DFT results

Q: What does SevenNet-l3i5 (machine-learned potential) give for Cd [R-3m]?
A: The second-order elastic constant C11 is 32.45 GPa, the second-order elastic constant C12 is 34.18 GPa, the second-order elastic constant C13 is 38.35 GPa, the second-order elastic constant C33 is 54.23 GPa and the second-order elastic constant C44 is 5.85 GPa.

Task: estimate the r2SCAN result for V₂WMoSi₈ [Cmm2].
Answer: ΔHf -0.4 eV atom⁻¹

Task: estimate the PBEsol result for GaAlNP [Pmm2].
Answer: ΔHf -0.5 eV atom⁻¹

Task: estimate the PBE result for RhCo₆Ni₅ [P3m1].
Answer: unit cell dimension a 2.531 angstrom, lattice parameter c 24.38 angstrom, calculated density 9.205 g cm⁻³, mean nearest-neighbour (NN) spacing 2.472 angstrom, minimum first-shell distance around Rh 2.531 angstrom and distance from rhodium to the furthest atom in its first coordination sphere 2.628 angstrom

Q: What does PBEsol give for ordered NiGe₀.₅Si₀.₅ [P2₁/m] (+2.4% biaxial strain in the (001) plane)?
A: The distance from silicon to the furthest atom in its first coordination sphere is 2.426 angstrom and the lattice strain perpendicular to the (001) planes is -2.634 %.

Task: estimate the SevenNet-l3i5 (machine-learned potential) result for MnFe₂Ni₉ [P-3m1] (-3% biaxial strain in the (0001) plane).
Answer: strain energy per atom 26.91 meV/atom and average in-plane stress (tensile positive) -14.01 GPa

Task: estimate the PBEsol+D3(BJ) result for ordered AlAs₀.₅Sb₀.₅ [R3m] (+2.4% shear strain between [0001] and [1-100]).
Answer: strain energy per atom 1.321 meV/atom and stress in shear 0.688 GPa

Task: estimate the revPBE result for Ti3Mo5N8 [Pmm2].
Answer: density of states N(E) averaged over approximately EF ± 0.4 eV 0.324 states/eV per atom

Task: estimate the PBEsol result for ordered SnS₀.₅Te₀.₅ [Pm] (on the lattice of Ge2STe).
Answer: mean nearest-neighbour (NN) spacing 2.751 angstrom and mean first-shell distance ⟨R⟩ for the Sn site 2.739 angstrom

Task: estimate the PBEsol result for AlBNSb [Cm] (-2.25% uniaxial strain along [010]).
Answer: V/N 16 Å^3/atom

Q: What does PBE give for MgHg3Ge2Se8 [C2]?
A: The unit cell dimension a is 8.229 angstrom, the lattice constant b is 11.54 angstrom, the lattice parameter c is 8.232 angstrom, the calculated density is 5.960 g cm⁻³, the mean nearest-neighbour (NN) spacing is 2.492 angstrom and the angle between the a and c axes of the conventional cell is 90.02 deg.

Q: What does PBE+D3(BJ) give for SnPtSe4 [P-3m1] (+1% uniaxial strain along [11-20])?
A: The average lateral strain is -0.459 %.

Task: estimate the PET-OMat-S (machine-learned potential) result for K4ZnCSe [R3m].
Answer: V/N 32 Å^3/atom

Task: estimate the GW (G0W0@PBE) result for MgCdZnO3 [P3m1] (+1.5% uniaxial strain along [1-100]).
Answer: computed band gap 2.1 eV

Q: What does MACE-MPA-0 (machine-learned potential) give for PdPb2 [I4/mcm] (at 2 GPa)?
A: The V/N is 24 Å^3/atom.
Experimentally, PdPb2 (I4/mcm) at ambient pressure has a volume of 22.95 Å³/atom (diffraction).

Q: What does PBEsol give for anatase TiO₂ [I4₁/amd] (-3% biaxial strain in the (001) plane)?
A: The softest optical mode frequency at q = 0 (negative if unstable) is 132.9 cm-1, the ⟨ε∞⟩ is 6.566, the long-wavelength index of refraction (isotropic average) is 2.562 and the extraordinary minus ordinary refractive index is -0.132.
Experiment gives unstrained TiO2 (anatase, I41/amd) an electronic permittivity of 6.25 (at 600 nm), a refractive index of 2.52 (powder, pigment) and a size of the birefringence of 0.0732 (at 589 nm, 298 K).

Task: estimate the LDA result for alpha-InI₃O₉ (remark: doubtful: it relaxed to a cell whose proportions differ from the given one's by over 8%).
Answer: V/N 15 Å^3/atom
When it is measured, the volume is 15.97 Å³/atom (293 K, diffraction).

Task: estimate the PBEsol result for zinc-blende CdS [F-43m] (+3% uniaxial strain along [001], other dimensions held) (remark: without LO-TO splitting).
Answer: maximum zone-center phonon frequency (no LO-TO splitting) 225 cm-1
In the lab, CdS (F-43m) shows a highest zone-centre phonon of 246 cm⁻¹ (film, 4.1 nm, 100 K, in situ resonant Raman).

Task: estimate the MACE-MPA-0 (machine-learned potential) result for half-Heusler HfNiSi.
Answer: V/N 16 Å^3/atom

Q: What does r2SCAN give for HfZrTiN₃ [P-3m1] (P-3m1 order with 0% unlike pairs) (remark: doubtful: it includes the strain energy of another functional's geometry)?
A: The E − E(P3m1 ordering) is 2.974 meV/atom.

Task: estimate the PBEsol result for BaSrMn₂O₆ [Fm-3m] (remark: not the ground state).
Answer: bulk elastic modulus 181 GPa

Task: estimate the GFN1-xTB (tight binding) result for InGa₂Al₂As₅ [I-4m2] (+3% biaxial strain in the (001) plane).
Answer: strain energy per atom 7.639 meV/atom and average in-plane stress (tensile positive) 1.658 GPa

Task: estimate the r2SCAN result for γ′-Fe₃NiN.
Answer: V/N 11 Å^3/atom

Task: estimate the Tersoff (force field) result for Si₅C [I-4m2] (-2% uniaxial strain along [001]) (remark: doubtful: it relaxed to a cell whose proportions differ from the given one's by over 8%).
Answer: V/N 16 Å^3/atom

Task: estimate the PBE result for CaPbTi₂O₆ [I4mm].
Answer: directional harmonic mean hole mass ⟨1/mh*⟩⁻¹ 0.809 m₀

Q: What does r2SCAN give for MoFe₂B₄ [Immm] (-1.5% uniaxial strain along [010])?
A: The computed band gap is 0.0 eV.

Q: What does MACE-MPA-0 (machine-learned potential) give for ordered InP₀.₂₅As₀.₇₅ [R3m]?
A: The bulk elastic modulus is 56 GPa.

Task: estimate the PET-OMAD-S (machine-learned potential) result for GeBiSbSe4 [I-4m2] (remark: without LO-TO splitting).
Answer: maximum zone-center phonon frequency (no LO-TO splitting) 148 cm-1

Task: estimate the PBEsol result for MgHgBi [F-43m] (remark: doubtful).
Answer: Fermi-surface average of vF 7.844 10⁵ m/s

Task: estimate the PET-OMat-S (machine-learned potential) result for ordered MnTe₀.₅Se₀.₅ [R-3m].
Answer: ΔHf -0.2 eV atom⁻¹

Q: What does PET-OMat-S (machine-learned potential) give for Sn₄Hf₃GeN₈ [Pm] (+0.5% biaxial strain in the (100) plane)?
A: The V/N is 17 Å^3/atom.

Q: What does PET-OMAD-S (machine-learned potential) give for Ba₂OsH₆ [Fm-3m]?
A: The V/N is 14 Å^3/atom.